First-principles data

According to MS2, a 2D slab of Mo2ReS3Se3 (biaxially strained in plane by +2%) has a calculated bandgap of 0.00 eV.
At the WC level, ZnSiTe3 (space group R3c) (remark: doubtful) shows a density of states within about 0.2 eV of the Fermi energy of 0.300 states/eV per atom.
At the SevenNet-l3i5 (machine-learned potential) level, CoNi2Pt (space group P2/m) shows a lowest zone-center optical phonon frequency (negative if imaginary) of 68.60 cm⁻¹.
According to PBEsol, Co3GeSnS2 (space group R-3m) (spins ferromagnetic) has a density of states within about 0.4 eV of the Fermi energy of 0.568 states/eV per atom, a spin polarization P close to the Fermi level of 7.23 % and a largest single-site spin moment (m_max) of 0.171 Bohr magnetons.
At the PBE+D3(BJ) level, NbMo3S6Se2 (space group Pm) (remark: doubtful) shows a density of states within about 0.4 eV of the Fermi energy of 0.262 states/eV per atom.
At the r2SCAN level, ordered CoGe0.25Si0.75 (space group R3) ((0001)-plane biaxial strain: -1.5%) shows an E(ε) − E(0) of 6.702 meV/atom and a ⟨σ∥⟩ (tension positive) of -6.664 GPa.
At the PBEsol level, CoNiAl2 (space group P4/mmm) (at 1.5 GPa) shows a length of lattice vector a of 2.815 angstrom, a c-axis length of 5.757 angstrom, a density of 6.245 g/cm³, an avg. NN distance rNN of 2.450 angstrom, a min. Ni–1NN distance of 2.469 angstrom and a longest center-to-vertex distance in the Ni coordination polyhedron of 2.469 angstrom.
At the r²SCAN+D3(BJ) level, TiSnS4 (space group Cm) (-3% biaxial strain in the (100) plane, other dimensions held) shows an avg. NN distance rNN of 2.441 angstrom, a min. S–1NN distance of 2.405 angstrom and a longest center-to-vertex distance in the S coordination polyhedron of 2.574 angstrom.
According to LDA, HfFeGe (space group P-62m) has a net magnetic moment μ of 0.20 μ_B/atom.
At the PBE level, ordered Hf0.75Zr0.25O2 (space group P1) ((001)-plane biaxial strain: -1.5%) shows a direction-averaged hole mass mh (harmonic mean) of 2.110 mₑ, an E(ε) − E(0) of 7.210 meV/atom and a ⟨σ∥⟩ (tension positive) of -6.471 GPa.
According to PBEsol, In2AlPAs2 (space group Cm) (at 4 GPa) has a direction-averaged hole mass mh (harmonic mean) of 0.132 mₑ.
At the PET-OMat-S (machine-learned potential) level, Fe2CoPt2Ru3 (space group Pmm2) shows a volume per atom of 13.2 Å^3/atom.
At the HSE06@PBE level, a sheet of CaI2 shows an electron affinity (EA) of 2.20 eV.
According to PBE, ordered Sn0.25Ge0.75Se (space group Cmmm) has a length of lattice vector a of 8.168 angstrom, a lattice parameter b of 11.53 angstrom, a c-axis length of 4.072 angstrom, a density of 5.650 g/cm³ and an avg. NN distance rNN of 2.849 angstrom.
According to HSEsol, AlInGa2O6 (space group P-3m1) has a calculated minimum direct band gap of 3.858 eV.
At the AM05 level, bcc Co shows a density of states within about 0.2 eV of the Fermi energy of 1.565 states/eV per atom, an average vF of 2.996 10⁵ m/s, a spin polarization P close to the Fermi level of -81.51 %, a largest single-site spin moment (m_max) of 1.720 Bohr magnetons and a total energy relative to the hexagonal close-packed (A3) phase of 123.6 meV/atom. When Co (Im-3m) is measured, the ordered moment is 1.7 μB (film, for Co).
At the PBE level, ordered W0.75Mo0.25O3 (space group Amm2) (uniaxially strained by -1.2% along [010]) (remark: doubtful) shows a direction-averaged hole mass mh (harmonic mean) of 1.655 mₑ.
According to optB86b-vdW, VMo3S6Se2 (space group Pm) (constrained to the TaMo3S6Se2 lattice) has a calculated bandgap of 0.00 eV.
At the PBE level, M-type YTaO4 (remark: doubtful: it includes the strain energy of another functional's geometry) shows a relative total energy (P2/c phase taken as zero) of 5.27 meV/atom.
At the MACE-MPA-0+D3(BJ) (machine-learned potential) level, CdSb (space group Pbca) ((001)-plane biaxial strain: +0.75%) shows an E(ε) − E(0) of 0.773 meV/atom and a ⟨σ∥⟩ (tension positive) of 0.567 GPa.
According to r2SCAN, YCuOS (space group Pmm2) ((001)-plane biaxial strain: +0.8%) has a volume per atom of 17.2 Å^3/atom.
At the PBE+U level, BaHoMn2O6 (space group Cmmm) shows a formation energy of -2.71 eV atom⁻¹.
At the optB86b-vdW level, Zr3VC2N2 (space group R3m) (remark: doubtful: it includes the strain energy of another functional's geometry) shows a formation energy of -1.29 eV atom⁻¹.
According to HSE06, BiSbSeTe2 (space group Cm) has a calculated minimum direct band gap of 0.226 eV.
According to LDA (VWN), a 2D slab of GeBiSbSe4 has a calculated bandgap of 0.00 eV.
According to SevenNet-l3i5 (machine-learned potential), Hg2PBr (space group R3m) has a formation energy of -0.15 eV atom⁻¹.
According to PBE, Ga5AlAs6 (space group Cm) has a direction-averaged hole mass mh (harmonic mean) of 0.065 mₑ.
According to LDA, Si4CSn3 (space group Pm) (uniaxially strained by +2% along [010]) has a volume per atom of 21.1 Å^3/atom.
According to r2SCAN, TaSiCSn (space group Pmm2) has a density of states within about 0.2 eV of the Fermi energy of 0.507 states/eV per atom and an average vF of 3.998 10⁵ m/s.
According to PBEsol, LiGaS2 (space group P-3m1) (+3% (0001) biaxial strain, out-of-plane dimension fixed) has an E(ε) − E(0) of 16.17 meV/atom and a ⟨σ∥⟩ (tension positive) of 5.137 GPa.
At the MACE-MPA-0 (machine-learned potential) level, RuCoNiSi6 (space group Imm2) shows a volume per atom of 13.9 Å^3/atom.
According to rev-vdW-DF2, HfSSe (space group P2/m) (+3% biaxial strain in the (100) plane) has a volume per atom of 24.7 Å^3/atom.